## tetragonal Fe2GeSi [P4/mmm], P interstitial
DFT-r2SCAN results
remark: for that concentration alone
binding energy of a single interstitial P atom: -4.53 eV

## tetragonal Ba2Ti2O5 [P4/mmm]
DFT-r2SCAN results
magnetic moment per atom: 0.00 Bohr magnetons per atom

## orthorhombic MgCd2Se3 [Cmc21]
DFT-r2SCAN results
magnetic moment per atom: 0.00 Bohr magnetons per atom

## NdCrO3 [Pnma]
r2SCAN+U+rVV10 results
remark: 4f levels left out
computed smallest direct gap: 3.00 eV
measured: optical gap = 3.1 eV (at room temperature, from a Tauc plot of absorption, on a polycrystal)

## Zn2SiO4 [I-42d]
DFT-r2SCAN results
density ρ: 4.67 g/cm^3
energy relative to competing phases: 15 meV per atom
cohesive energy: 4.96 eV atom⁻¹
measured: Zn2SiO4 (willemite, R-3): density = 4.04 g/cm³ (specific gravity of natural mineral)

## MgCu2-type ZrW2 (111) surface
DFT-r2SCAN results
electron work function: 3.00 eV

## alpha-Sr2VO4 [I4/mmm]
r2SCAN+U results
computed smallest direct gap: 1.00 eV
measured: Sr2VO4 (I4/mmm): band gap = 0.2 eV (film, optical conductivity)

## LaNi2Cu3 [P6/mmm]
DFT-r2SCAN results
atomic volume: 14.7 Å³/atom

## monoclinic CaLa2TiO6 [P21/c]
DFT-HSE06 results
computed smallest direct gap: 5.09 eV
density ρ: 5.68 g/cm^3
energy relative to competing phases: 23 meV per atom

## rhombohedral Ba3Sc4O9 [R-3]
DFT-r2SCAN results
density ρ: 5.30 g/cm^3
energy relative to competing phases: -15 meV per atom
cohesive energy: 6.51 eV atom⁻¹

## tetragonal CaAu4Cd2 (112) surface [I4/mmm]
the study of adsorption in HSE06+D4 (starting from r2SCAN's structures) results
E_ads(O) from HSE06+D4: 0.91 eV

## Ruddlesden-Popper Ba2PbO4 (101) surface
DFT-r2SCAN results
surface energy γ: 0.84 J m⁻²